formula, symmetry, functional, calculated E_gap [eV], experiment
Bi2Cs3LaO6, P-3m1, hybrid DFT (HSE06), 4.02, -
Ag2I6O18Ti, R-3, hybrid DFT (HSE06), 3.88, -
Cu2Ir7LaY2, R-3m, DFT (r2SCAN), 0.00, -
STeY2, R3m, r2SCAN+rVV10, 0.00, -
tugtupite (AlBeClNa4O12Si4), -, hybrid DFT (HSE06), 6.44, -
AsBaIn, P3m1, hybrid DFT (HSE06), 0.76, -
F6InNiTl, P312, hybrid DFT (HSE06), 5.09, -
AgCd2GaS4, I-42m, GW (G₀W₀@r2SCAN), 2.21, "AgCd2GaS4 (Pmn21): band gap 2.28 eV (single crystal, 297 K, optical absorption edge)"